Crystal; Space group; Case; Functional; Result; experiment
NaLiCl2; P4/mmm; -; PET-OMAD-S+D3(BJ) (machine-learned potential); "elastic constant C44 16.83 GPa; Poisson's ratio (Hill average) 0.236; longitudinal speed of sound in a polycrystal 5.196 km/s; transverse speed of sound in a polycrystal 3.055 km/s; elastic Debye temperature 381.6 K"; -
TiCuAl2; P4/mmm; neutral Cu vacancy, 32-atom cell, from the pure elements; PET-OMAD-S (machine-learned potential); defect formation energy 0.48 eV; -
TaWMoN3; P3m1; substitutional Hf impurity at the W site (Hf(W)), 1 in 4; PBE; density of states within about 0.4 eV of the Fermi level 0.385 states/eV per atom; -
CoPd2Ni2; I4mm; (110)-oriented surface, 3.7 Å film; PET-OMat-S (machine-learned potential); surface energy 1.82 J/m2; -
CoNiCuAl3; Amm2; (010)-oriented surface, 8.2 Å film; PBEsol; surface energy 1.68 J/m2; -
M'-YTaO4; -; neutral Ta vacancy (V(Ta)), 24-atom cell, from the pure elements; PBE; defect formation energy 17.11 eV; -
In2GaAlP4; Pmm2; -; PBE; "density 3.980 g/cm³; mean distance to the nearest neighbour 2.444 Å; lattice constant a 4.044 Å; lattice constant b 8.087 Å; lattice constant c 5.744 Å; mean distance from P to its 4 nearest neighbours 2.482 Å"; -
NaSbTe2; R-3m; neutral Cu in an interstitial position (Cu(i)), 28-atom cell; PW91; "calculated widest gap near the Fermi level 0.648 eV; calculated gap between filled and empty levels 0.000 eV"; undoped NaSbTe2 (alloy, Fm-3m): band gap = 0.47 eV